Calculated properties

Within evGW@r2SCAN, MgSiO₃ in C2/m is found to have a calculated VBM–CBM gap of 8.55 eV. Measurements on MgSiO3 (enstatite, Pbca) find a band gap of 8.8 eV (300 K, normal-incidence specular reflectance). Within HSE06+D3, Hf₂ZrSSe₅ in Cm ((001) biaxial strain, ε = +2%) is found to have a calculated smallest valence-to-conduction band gap at the same k-point of 2.076 eV, a total energy per atom referenced to zero strain of 8.704 meV per atom and an avg. in-plane stress (+ = tension) of 2.642 GPa. La₄Al₂O in I4/mmm was studied in PBEsol, where its enthalpy of formation equals -0.93 eV per atom. Sc₄As₃Se in Cmmm was studied in r2SCAN, where its electron-phonon coupling strength λ equals 0.176 and its average distance an electron travels between collisions at 300 K equals 14.27 nm. HgMg₃S₂Te₂ in P3m1 was studied in PBEsol, where its cell volume per atom equals 28.0 A^3/atom. AgCr₂BiF₈ in I422 was studied in M06-2X, where its calculated VBM–CBM gap equals 6.59 eV. Within PBEsol, BeZnSn₂As₄ in I4̄ (remark: doubtful) is found to have an average lattice thermal conductivity at 300 K of 15.67 W/mK, a phonon thermal conductivity κ_ph in the plane normal to c at 300 K of 16.01 W/mK, a c-axis κ_lat at 300 K of 15.00 W/mK and a directionally averaged lattice thermal conductivity at 300 K without isotope scattering of 16.39 W/mK. 3C-SiC in F-43m was studied in rev-vdW-DF2, where its cell volume per atom equals 10.5 A^3/atom. Experimentally, SiC (F-43m) has a volume of 10.35 Å³/atom (diffraction). Within LC-ωPBE, Cd₃ZnSe₃Te in Pm ((010) biaxial strain, ε = -1.6%) is found to have a calculated smallest valence-to-conduction band gap at the same k-point of 6.226 eV. Within PET-OMat-S (machine-learned potential), Cd₄SSe₃ in R3̄m is found to have a cell volume per atom of 23.0 A^3/atom. Nb₂Ni in Fmmm was studied in r2SCAN, where its lattice parameter along the a axis equals 3.558 Å, its lattice parameter b equals 4.192 Å, its length of lattice vector c equals 12.38 Å, its crystal density equals 8.796 g/cm3, its mean nearest-neighbor separation equals 2.609 Å and its mean interatomic distance between niobium and its 12 nearest neighbouring atoms equals 2.846 Å. Within PET-OMat-S+D3(BJ) (machine-learned potential), CsSrP in P4/nmm is found to have a bulk modulus K of 20 GPa. SrZnGaN in P4/nmm was studied in PET-MAD-S 1.6 (machine-learned potential), where its bulk modulus K equals 72 GPa. Within LDA, MnPb₂ in I4/mcm (+1.5% [110]/[001] shear strain) is found to have a net magnetic moment μ of 0.00 μB/atom. Sc₃TiZn₄ in P4/mmm was studied in PBEsol, where its cell volume per atom equals 17.2 A^3/atom. Within r2SCAN, Pb₃Ge₂Sn in Imm2 is found to have a calculated VBM–CBM gap of 0.00 eV. Within r2SCAN, LaCuOS in P4/nmm is found to have a c33 of 114.7 GPa, a c44 of 39.37 GPa, a ν (Hill average) of 0.290, a speed of sound (longitudinal, polycrystalline) of 4.920 km s⁻¹, a transverse acoustic velocity v_T in polycrystalline form of 2.676 km s⁻¹ and a Debye temperature (elastic) of 346.6 K. Cd₃HgSe₂STe in Cm was studied in HSE06, where its cell volume per atom equals 29.7 A^3/atom. YPdZn2Al in Imm2 was studied in MACE-MPA-0 (machine-learned potential), where its G_H equals 20.86 GPa, its Hill-averaged Young's modulus equals 57.40 GPa, its ν (Hill average) equals 0.376, its speed of sound (longitudinal, polycrystalline) equals 4.084 km s⁻¹, its transverse acoustic velocity v_T in polycrystalline form equals 1.820 km s⁻¹ and its Debye temperature (elastic) equals 230.7 K. Within r2SCAN, CeCoGe3 in I4mm (+1% uniaxial strain along [100]) is found to have a length of lattice vector c of 9.665 Å, a crystal density of 7.736 g/cm3, a mean nearest-neighbor separation of 2.456 Å, a minimum first-shell coordination distance d_min of Ce of 3.100 Å, a longest Ce bond length in the first coordination shell of 3.476 Å and an average transverse strain of -0.258 %. In experiments on unstrained CeCoGe3 (tetragonal BaNiSn3 type, I4mm), a = 4.32, c = 9.835 Å (300 K, powder X-ray diffraction). ScCa₂BiO₆ in R3 (+1.12% [0001]/[112̄0] shear strain) was studied in PBEsol, where its total energy per atom referenced to zero strain equals 0.358 meV per atom and its shearing stress equals 0.779 GPa. Ir5Ru3 in P4/mmm was studied in SevenNet-l3i5 (machine-learned potential), where its minimum optical phonon frequency ω_min at the Γ point (imaginary modes negative) equals 58.03 cm^-1. wurtzite BeTe in P6₃mc was studied in PBEsol, where its enthalpy of formation equals -0.35 eV per atom. TaTi₂C₂N in P3m1 was studied in PBEsol, where its c33 equals 515.7 GPa, its c44 equals 216.5 GPa, its Drude ħω_p (rms average over x, y and z) equals 5.717 eV, its intraband plasma frequency ω_p (E ∥ ab) equals 6.020 eV, its c-axis unscreened plasma energy equals 5.056 eV and its orientation-averaged ρλ product equals 9.803 10⁻¹⁶ Ω m². Within r2SCAN, Li₂Ga₂S₂TeSe in C2 is found to have a crystal density of 3.825 g/cm3, a mean nearest-neighbor separation of 2.396 Å, a lattice parameter along the a axis of 12.16 Å, a lattice parameter b of 5.735 Å, a length of lattice vector c of 5.972 Å and a conventional unit cell angle β of 117.9 deg. Ru₅Ni in P6̄m2 (fixed Ru₅Pt cell) was studied in r2SCAN, where its basal-plane ρ_e-ph at 300 K equals 12.45 μΩ-cm, its ρ_ph(300 K) along c equals 18.62 μΩ-cm, its electron-phonon coupling strength λ equals 0.517 and its average distance an electron travels between collisions at 300 K equals 4.724 nm. Hf₃Bi in Pm3̄n was studied in r2SCAN, where its enthalpy of formation equals -0.05 eV per atom. AuZnAl₄ in I4₁/amd was studied in r2SCAN, where its enthalpy of formation equals -0.24 eV per atom. Cu₂ZnSiSe₄ in I4̄2m was studied in PET-OMAD-S (machine-learned potential) (remark: without LO-TO splitting), where its highest-frequency Γ mode without LO–TO splitting equals 400 cm^-1. Within r2SCAN, K₂HfRuO₆ in Fm3̄m (fixed K₂NbRuO₆ cell) is found to have a mean nearest-neighbor separation of 2.086 Å and a mean distance between the hafnium site and the 6 closest atoms of 2.039 Å. Within BEEF-vdW, chi-WCo₃ ((101̄0) biaxial strain, ε = -3%) is found to have a density of electronic states g(E) within roughly 0.2 eV on either side of the Fermi level of 0.637 states/eV per atom, a spin polarization near E_F of -25.91 % and a highest spin moment of any atom of 0.383 μ_B. Within PBEsol, AgNiP in I4/mmm is found to have a bulk modulus K of 140 GPa.